Simulation summary

With HSE06 hybrid DFT, we obtain for a 2D form of AgI a calculated band gap of 3.21 eV. Calculations on Sc3In2AlN6 (No. 156) with PET-OMAD-S (machine-learned potential) yield a shear modulus (VRH average) of 126.7 GPa, an E_VRH of 311.3 GPa, an elastic constant C11 of 375.6 GPa, an elastic constant C12 of 113.8 GPa, an elastic constant C13 of 86.49 GPa and an elastic constant C33 of 394.7 GPa. With DFT (PBE), we obtain for delta-TiN a mean density of states in a window of roughly ±0.2 eV centred on EF of 0.427 states/eV per atom and a mean magnitude of the group velocity on the Fermi surface of 7.000 10⁵ m/s. With DFT (PBEsol), we obtain for Rb2MnF6 (No. 225) a highest spin moment of any atom of 2.699 Bohr magnetons. With r2SCAN meta-GGA, we obtain for Al2AsSb (No. 160) an electron band mass of 0.12 m_0. In the lab, Li2IrO3 (Fddd) shows an ordered moment of 0.47 μB (for Ir, for a moment that rotates on an ellipse, at 5.6 K, by neutron diffraction, on a powder). Calculations on Li2IrO3 (No. 12) (+3% [001] uniaxial strain) with AM05 yield a highest spin moment of any atom of 0.344 Bohr magnetons. Calculations on Ba2HfZrO6 (No. 123) (uniaxial [001] strain of +2.25%, laterally clamped) with HSE06@PBE yield a calculated band gap of 5.08 eV. Calculations on Cs2AgYCl6 (No. 225) with DFT (PBE) yield a lowest zone-centre optic mode frequency (negative when imaginary) of 13.93 cm⁻¹, an average high-frequency dielectric constant of 3.081, an orientationally averaged refractive index in the long-wavelength limit of 1.755 and a birefringence Δn (ne − no) of 0.000. With PBE+D3(BJ), we obtain for ZnSnO2 (No. 129) a volume of 14.8 Å³/atom. With r2SCAN meta-GGA, we obtain for Ti2IrPdSi4 (No. 6) (-1.5% [010] uniaxial strain) a largest Ir–ligand distance in the first coordination shell of 2.666 angstrom and a mean transverse strain ε_trans of 0.715 %. Calculations on MgCdSe2 (No. 156) with DFT-LDA yield a ρ_calc of 4.637 g cm⁻³, a nearest-neighbor distance averaged over all atoms of 2.566 angstrom, a unit-cell edge length a of 4.221 angstrom, a length of lattice vector c of 6.839 angstrom and a mean distance between the cadmium site and the 4 closest atoms of 2.604 angstrom. With vdW-DF-cx, we obtain for a 2D form of NbSnS2Se2 a WF of 5.59 eV.